α-elemental tin (Fd-3m)
functional: DFT-r2SCAN
ν (Hill average): 0.256
hardness (Vickers, empirical estimate): 3.831 GPa
polycrystalline longitudinal elastic wave velocity vl: 3.726 km/s
aggregate shear-wave velocity VS: 2.134 km/s
Debye temperature from elastic constants: 215.0 K
experimental value: Debye temperature 210 K (gray, calorimetric, low-temperature limit); Sn (I41/amd): Poisson's ratio 0.33 (293 K, annealed), Vickers hardness 5 kgf/mm², longitudinal speed of sound 3380 m/s (293 K), transverse speed of sound 1670 m/s (298 K, rolled)

AgPO3 (Fd-3m)
functional: r²SCAN+D3(BJ)
remark: doubtful
orientationally averaged effective hole mass (harmonic average): 1.640 m₀

hexagonal close-packed yttrium
functional: PET-OMAD-S (machine-learned potential)
atomic volume: 31.3 Å³ per atom
experimental value: volume 33.79 Å³/atom (diffraction)

tungsten hemiboride (Pbcn), using the W2C cell parameters
functional: DFT-PBE
D(E) averaged from about 0.4 eV below to about 0.4 eV above EF: 0.404 states/eV per atom